DFT (r2SCAN) gives HfAgZn2 (Cmcm, no. 63) a heat of formation of -0.09 eV atom⁻¹.
r2SCAN+rVV10 gives Na4BaCl6 (Cmcm, no. 63) a heat of formation of -2.36 eV atom⁻¹.
DFT (r2SCAN) gives Sc6MnIn2 (P-62m, no. 189) a heat of formation of -0.31 eV atom⁻¹.
DFT (r2SCAN) predicts that Sc7Sn (Fm-3m, no. 225) has a heat of formation of -0.16 eV atom⁻¹.
DFT (r2SCAN) predicts that Ni8PtSi4B2 (I-42m, no. 121) has a heat of formation of -0.50 eV atom⁻¹.
DFT (r2SCAN) gives Sr3RhAg (P21/c, no. 14) a heat of formation of -0.21 eV atom⁻¹.
DFT (r2SCAN) gives Ba2MgAu3Zn4 (P-4m2) a heat of formation of -0.46 eV atom⁻¹.
DFT (r2SCAN) gives V8WMo4 (Cm) a heat of formation of -0.03 eV atom⁻¹.
r2SCAN+U predicts that CeV2O5 (Cmcm, no. 63) has a heat of formation of -2.93 eV atom⁻¹.
DFT (r2SCAN) gives SrIrAs (I41md, no. 109) a heat of formation of -0.82 eV atom⁻¹.
DFT (r2SCAN) predicts that BaRuSi (P4/nmm) has a heat of formation of -0.63 eV atom⁻¹.
DFT (r2SCAN) predicts that Rh2Ga5 (C2/c) has a heat of formation of -0.49 eV atom⁻¹.
DFT (r2SCAN) predicts that ZnS (P3m1) has a heat of formation of -0.98 eV atom⁻¹. As measured, ZnS (phase not stated) has a formation enthalpy of -202.9 kJ/mol (298 K).
DFT (r2SCAN) predicts that IrCuGe4 (I4/mcm, no. 140) has a heat of formation of -0.02 eV atom⁻¹.
DFT (r2SCAN) gives YSc2Pd4Ga (R-3m, no. 166) a heat of formation of -0.85 eV atom⁻¹.
DFT (r2SCAN) gives Sc6AsSe3 (P21/m, no. 11) a heat of formation of -1.35 eV atom⁻¹.
DFT (r2SCAN) gives RuIr (Pmma, no. 51) a heat of formation of -0.05 eV atom⁻¹.
DFT (r2SCAN) gives ThIrAl (P-62m, no. 189) a heat of formation of -1.02 eV atom⁻¹.
r2SCAN+rVV10 gives Rb2Li2US4 (C2/m) a heat of formation of -1.67 eV atom⁻¹.
r2SCAN+rVV10 predicts that Na2CeAcS4 (P2/m, no. 10) has a heat of formation of -2.08 eV atom⁻¹.
DFT (r2SCAN) predicts that La2RhSn8 (P4/mmm, no. 123) has a heat of formation of -0.49 eV atom⁻¹.
DFT (r2SCAN) gives LaPd2Cu3 (Cmmm, no. 65) a heat of formation of -0.47 eV atom⁻¹.
DFT (r2SCAN) predicts that Ce3PuO8 (R-3m, no. 166) has a heat of formation of -3.69 eV atom⁻¹.
DFT (r2SCAN) gives matlockite-type europium(III) oxychloride a heat of formation of -2.89 eV atom⁻¹. In experiments on it, the formation enthalpy is -903.4 kJ/mol (solution calorimetry in 1.000 N HCl).
r2SCAN+rVV10 gives Ba2SrIn2As4 (C2/m, no. 12) a heat of formation of -1.06 eV atom⁻¹.
DFT (r2SCAN) predicts that Ba12AgAu6 (Im-3, no. 204) has a heat of formation of -0.51 eV atom⁻¹.
r2SCAN+rVV10 gives BaSr3S4 (P4/mmm, no. 123) a heat of formation of -2.46 eV atom⁻¹.
DFT (r2SCAN) predicts that SrBe2Si2O7 (Pmn21, no. 31) has a heat of formation of -3.13 eV atom⁻¹.
DFT (r2SCAN) predicts that Fe2Rh5Cu (I4/mmm) has a heat of formation of -0.06 eV atom⁻¹.
DFT (r2SCAN) gives Sr2MgUS5 (Cmc21, no. 36) a heat of formation of -2.06 eV atom⁻¹.
DFT (r2SCAN) gives GeV2S4 (C2/m) a heat of formation of -0.89 eV atom⁻¹.
DFT (r2SCAN) predicts that BaFeCoP2 (I-4m2, no. 119) has a heat of formation of -0.82 eV atom⁻¹.